Calculated properties

Within r2SCAN, SrRuO3 (SRO) [Imma] is found to have a lattice parameter a of 5.535 Å, a b-axis length of 7.826 Å, a lattice parameter c of 5.630 Å, a crystallographic density Dx of 6.447 g/cm^3, an average nearest-neighbor distance ⟨dNN⟩ of 2.088 Å and an average bond length from Sr to its 5 closest atoms of 2.568 Å. Measurements on SrRuO3 (orthorhombic, Pnma) find a density of 6.484 g/cm³.
ScSeCl [Pmmn] was studied in HSE06+D3, where its lattice parameter a equals 3.749 Å, its b-axis length equals 5.354 Å, its lattice parameter c equals 7.581 Å, its crystallographic density Dx equals 3.478 g/cm^3, its average nearest-neighbor distance ⟨dNN⟩ equals 2.565 Å and its average bond length from Se to its 4 closest atoms equals 2.690 Å.
Within r2SCAN, LaIrSn [P-62m] is found to have a lattice parameter a of 7.514 Å, a lattice parameter c of 4.243 Å, a crystallographic density Dx of 10.80 g/cm^3, an average nearest-neighbor distance ⟨dNN⟩ of 2.925 Å and a shortest interatomic distance of 2.812 Å.
Within r2SCAN, N on the Se site (NSe) in Ni3In2Se2 [R-3m] (1 in every 8 substituted) is found to have a lattice parameter a of 5.401 Å, a lattice parameter c of 13.87 Å, an average of the 3 shortest interatomic distances from the doping site of 1.847 Å and a volume change per atom of -2.700 %.
Within PBEsol, Tl2MnSnBr6 [R-3] is found to have a lattice parameter a of 7.756 Å, a lattice parameter c of 18.33 Å, a crystallographic density Dx of 5.538 g/cm^3, an average nearest-neighbor distance ⟨dNN⟩ of 2.795 Å and an average bond length from Tl to its 6 closest atoms of 3.323 Å.
Within r2SCAN, Sn5Ge10Si [P3m1] is found to have a lattice parameter a of 4.194 Å and a lattice parameter c of 27.69 Å.
La6Pd9Au3Si2Sb10 [C222] (closely spaced dopants) was studied in r2SCAN, where its lattice parameter a equals 6.612 Å, its b-axis length equals 19.63 Å, its lattice parameter c equals 10.44 Å and its minimum distance between the two silicon atoms equals 3.306 Å.
La5GaSe4 [I4/m] was studied in PBEsol, where its lattice parameter a equals 9.599 Å, its lattice parameter c equals 6.040 Å, its crystallographic density Dx equals 6.445 g/cm^3, its average nearest-neighbor distance ⟨dNN⟩ equals 3.020 Å and its average bond length from La to its 6 closest atoms equals 3.030 Å.
Within r2SCAN, Ca3CoMnO6 [R-3c] is found to have a lattice parameter a of 9.128 Å, a lattice parameter c of 10.50 Å, a crystallographic density Dx of 4.340 g/cm^3, an average nearest-neighbor distance ⟨dNN⟩ of 2.043 Å and an average bond length from Co to its 6 closest atoms of 2.127 Å. In experiments on it, a = 9.131, c = 10.579 Å (powder, X-ray diffraction).
Within r2SCAN, K3ScTa2O9 [P-3m1] is found to have a lattice parameter a of 5.732 Å and a lattice parameter c of 7.034 Å.
Zr substituting for Sr (next to 10 Ag and 8 Zn) in Sr2Ag5Zn5 [Pmmm] (1 in 4) was studied in r2SCAN, where its lattice parameter a equals 4.486 Å, its b-axis length equals 5.382 Å, its lattice parameter c equals 9.520 Å, its average of the 18 shortest interatomic distances from the doping site equals 3.343 Å and its volume change per atom equals -3.729 %.
GaAl6As6Sb [R3m] was studied in r2SCAN, where its lattice parameter a equals 4.064 Å and its lattice parameter c equals 69.72 Å.
Co on the Mn site (CoMn) in TiMnCu4In2 [P4/mmm] (1 in every 4 substituted) was studied in PBEsol, where its lattice parameter a equals 4.353 Å, its lattice parameter c equals 6.057 Å, its average of the 8 shortest interatomic distances from the doping site equals 2.621 Å and its volume change per atom equals -0.580 %.
Y on the Lu site (YLu) in M'-lutetium tantalate (1 in every 4 substituted) was studied in r2SCAN, where its lattice parameter a equals 5.069 Å, its b-axis length equals 5.432 Å, its lattice parameter c equals 5.252 Å, its average of the 8 shortest interatomic distances from the doping site equals 2.363 Å and its volume change per atom equals 0.731 %.
Within r2SCAN, ZrIr6Al5 [Cmmm] is found to have a lattice parameter a of 4.182 Å, a b-axis length of 12.57 Å, a lattice parameter c of 6.525 Å, a crystallographic density Dx of 13.36 g/cm^3, an average nearest-neighbor distance ⟨dNN⟩ of 2.606 Å and a shortest interatomic distance of 2.586 Å.
Cd on the Zn site (CdZn) in ScHf2Rh4Zn [R-3m] (1 in every 4 substituted) was studied in r2SCAN, where its lattice parameter a equals 4.503 Å, its lattice parameter c equals 22.10 Å, its average of the 14 shortest interatomic distances from the doping site equals 2.956 Å and its volume change per atom equals 0.985 %.
SnSi15 [Cm] was studied in r2SCAN, where its lattice parameter a equals 6.742 Å, its b-axis length equals 3.893 Å and its lattice parameter c equals 25.59 Å.
Within r2SCAN, Sn-site Re in δ-AuSn [No. 194] (1/16 substitution) is found to have a lattice parameter a of 4.322 Å, a lattice parameter c of 5.622 Å, an average of the 6 shortest interatomic distances from the doping site of 2.775 Å and a volume change per atom of -1.166 %.
Within r2SCAN, Sb substituting for Si in Cu2HgSiS3Te [Cm] (1 in 4) is found to have a lattice parameter a of 8.013 Å, a b-axis length of 7.997 Å, a lattice parameter c of 6.762 Å, an average of the 3 shortest interatomic distances from the doping site of 2.577 Å and a volume change per atom of 2.679 %.
Within r2SCAN+rVV10, As on the Ti site (AsTi) in 1T-titanium diselenide (1 in every 9 substituted) is found to have a lattice parameter a of 3.581 Å, a lattice parameter c of 5.981 Å, an average of the 6 shortest interatomic distances from the doping site of 2.606 Å and a volume change per atom of 0.459 %.
Within r2SCAN, Mo on the Ta site (MoTa) in TaCuGa2 [P4/mmm] (1 in every 8 substituted) is found to have a lattice parameter a of 3.923 Å, a lattice parameter c of 3.765 Å, an average of the 12 shortest interatomic distances from the doping site of 2.730 Å and a volume change per atom of -0.482 %.
Ru on the Fe site (RuFe) in Zr2Nb3Fe [R-3m] (1 in every 4 substituted) was studied in r2SCAN, where its lattice parameter a equals 5.599 Å, its lattice parameter c equals 12.44 Å, its average of the 6 shortest interatomic distances from the doping site equals 2.697 Å and its volume change per atom equals 0.881 %.
Ag2Al [P4/nmm] was studied in r2SCAN, where its lattice parameter a equals 2.857 Å, its lattice parameter c equals 12.33 Å, its crystallographic density Dx equals 8.005 g/cm^3, its average nearest-neighbor distance ⟨dNN⟩ equals 2.831 Å and its shortest interatomic distance equals 2.818 Å. Experiment gives Ag2Al (Mg type (hP2), P63/mmc) a density of 8.12 g/cm³.
Within r2SCAN, Cs2ZnP2Se6 [P-1] is found to have a lattice parameter a of 7.809 Å, a b-axis length of 7.844 Å and a lattice parameter c of 12.78 Å.
Within r2SCAN, Nb4GaTe6Se2 [Imm2] is found to have a lattice parameter a of 7.839 Å, a b-axis length of 7.971 Å and a lattice parameter c of 11.04 Å.
Within r2SCAN+D3(BJ), Sc on the In site (ScIn) (site 1 of 2) in epsilon-indium monoselenide [P-6m2] (1 in every 16 substituted) is found to have a lattice parameter a of 4.037 Å, a lattice parameter c of 16.75 Å, an average of the 4 shortest interatomic distances from the doping site of 2.661 Å and a volume change per atom of -0.073 %.
Within r2SCAN, Mn2VPO7 [Cm] is found to have a lattice parameter a of 6.437 Å, a b-axis length of 8.582 Å and a lattice parameter c of 4.806 Å.
P substituting for N in Ta3Zn2N [P4132] (1 in 4) was studied in r2SCAN, where its lattice parameter a equals 7.063 Å, its average of the 6 shortest interatomic distances from the doping site equals 2.361 Å and its volume change per atom equals 4.886 %.
Within r2SCAN, Sc on the Zr site (ScZr) in Zr3Au3Cu2 [P-62m] (1 in every 9 substituted) is found to have a lattice parameter a of 6.898 Å, a lattice parameter c of 3.487 Å, an average of the 10 shortest interatomic distances from the doping site of 2.886 Å and a volume change per atom of -0.229 %.
Ga on the Zn site (GaZn) (site 3 of 3) in Zn3Mo2O9 [P21/m] (1 in every 6 substituted) was studied in PBEsol, where its lattice parameter a equals 7.764 Å, its b-axis length equals 7.043 Å, its lattice parameter c equals 8.489 Å, its average of the 5 shortest interatomic distances from the doping site equals 1.940 Å and its volume change per atom equals -1.552 %.
Within r2SCAN, Cl substituting for Se (site 4 of 4) in Mg3Pb4S3Se4 [Cm] (1 in 12) is found to have a lattice parameter a of 6.981 Å, a b-axis length of 3.991 Å, a lattice parameter c of 24.48 Å, an average of the 6 shortest interatomic distances from the doping site of 3.024 Å and a volume change per atom of -0.260 %.
InGaAl2N4 [P-42c] was studied in r2SCAN, where its lattice parameter a equals 4.567 Å and its lattice parameter c equals 9.041 Å.